DFT results

compound & space group & case & method & volume [Å³/atom] & experimental value \\
\hline
PtZr$_{2}$S$_{3}$Se$_{3}$ & P3m1 & - & LDA & 21.1 & - \\
Ir4P4Te3S & R3 & -3% biaxial strain in the (0001) plane & PBEsol & 16.8 & - \\
YTiPO & P4/nmm & - & PBEsol & 16.2 & - \\
Sn$_{2}$F$_{3}$I & Cmcm & - & PBEsol & 21.9 & volume = 22.97 Å³/atom (diffraction) \\